Calculated properties

We ran WC on Hg₃MgSe₂Te₂ (Cmm2, No. 35) (remark: without LO-TO splitting) and found that its highest zone-center phonon is 285 cm-1.

When the barium gallium oxide Ba₇Ga₃O₂ (Cmmm, No. 65) is calculated with SevenNet-l3i5 (machine-learned potential) (remark: without LO-TO splitting), the highest zone-center phonon is 170 cm-1.

When LaGa2 (P6/mmm) (-2.4% biaxial strain in the (11-20) plane) is calculated with DFT (PBEsol) (remark: without LO-TO splitting), the highest zone-center phonon is 262 cm-1.

When AgIn3As2S2 (P-4m2) is calculated with DFT (LDA) (remark: without LO-TO splitting), the highest zone-center phonon is 290 cm-1.

We ran rVV10 on C₆H₈I₂N₂Ni (P2/c, No. 13) (remark: without LO-TO splitting) and found that its highest zone-center phonon is 3226 cm-1.

When Ag₂CuIn₂ intermetallic (I4/mmm, No. 139) is calculated with SevenNet-0 (machine-learned potential) (remark: without LO-TO splitting), the highest zone-center phonon is 144 cm-1.

When the mercury beryllium selenide Hg₂Be₃Se₅ (R3m, No. 160) is calculated with SevenNet-0 (machine-learned potential) (remark: without LO-TO splitting), the highest zone-center phonon is 526 cm-1.

We ran MACE-MPA-0 (machine-learned potential) on MgCrMoO6 (Cm) (remark: without LO-TO splitting) and found that its highest zone-center phonon is 884 cm-1.

When the cesium rubidium lanthanum fluoride Cs₂RbLaF₆ (Fm3̄m, No. 225) is calculated with PET-MAD-S 1.6 (machine-learned potential) (remark: without LO-TO splitting), the highest zone-center phonon is 463 cm-1.

When PbZnSSe (R3m, No. 160) is calculated with PET-OMAD-S (machine-learned potential) (remark: without LO-TO splitting), the highest zone-center phonon is 214 cm-1.

When Zr₅Ni₃ intermetallic (P4/mmm, No. 123) is calculated with EAM (force field) (remark: without LO-TO splitting), the highest zone-center phonon is 222 cm-1.

When the cadmium zinc oxide CdZn₃O₄ (P4̄m2, No. 115) is calculated with DFT (PBEsol) (remark: without LO-TO splitting), the highest zone-center phonon is 523 cm-1.

When arsenic trichloride (R3̄, No. 148) (at 3 GPa) is calculated with r2SCAN+D3(BJ) (remark: without LO-TO splitting), the highest zone-center phonon is 390 cm-1.

We ran DFT (PBEsol) on NbIr₂Al₃ intermetallic (P4/mmm, No. 123) (remark: without LO-TO splitting) and found that its highest zone-center phonon is 438 cm-1.

When Ag₂LiSbCl₆ (R3, No. 146) is calculated with PET-MAD-S 1.6 (machine-learned potential) (remark: without LO-TO splitting), the highest zone-center phonon is 255 cm-1.

When Fe₄Pt₃Ni intermetallic (Pmmm, No. 47) is calculated with PET-OMat-S (machine-learned potential) (remark: without LO-TO splitting), the highest zone-center phonon is 237 cm-1.

When C4H8N2OS (P21/c) (at 2 GPa) is calculated with r2SCAN+D3(BJ) (remark: without LO-TO splitting), the highest zone-center phonon is 3541 cm-1.

We ran DFT (PBEsol) on Bi₂Ba₅OTe (P4/mmm, No. 123) (remark: doubtful: two programs disagree under PBEsol; without LO-TO splitting) and found that its highest zone-center phonon is 213 cm-1.

When Mo7Ni (Im-3m) is calculated with hybrid DFT (HSE06) (remark: without LO-TO splitting), the highest zone-center phonon is 278 cm-1.

We ran DFT (PBEsol) on the molybdenum niobium arsenide MoNbAs₃ (C2/m, No. 12) (remark: without LO-TO splitting) and found that its highest zone-center phonon is 296 cm-1.

We ran DFT (PBEsol) on RaSrCaFeS6 (F-43m) (remark: without LO-TO splitting) and found that its highest zone-center phonon is 393 cm-1.

When the silver gold gallium fluoride Ag₂AuGaF₆ (C2/m, No. 12) is calculated with DFT (PBEsol) (remark: without LO-TO splitting), the highest zone-center phonon is 560 cm-1.

When layered LiCrO2 (R-3m) (+1.6% uniaxial strain along [0001], other dimensions held) is calculated with DFT (PBEsol) (remark: not the ground state; without LO-TO splitting), the highest zone-center phonon is 559 cm-1. Measurements on unstrained LiCrO2 (R-3m) find a highest zone-centre phonon of 589 cm⁻¹ (powder, Raman scattering at ambient conditions).

When B₄P₃As (P3m1, No. 156) (+3.6% shear strain between [11-20] and [1-100]) is calculated with DFT (PBEsol) (remark: without LO-TO splitting), the highest zone-center phonon is 791 cm-1.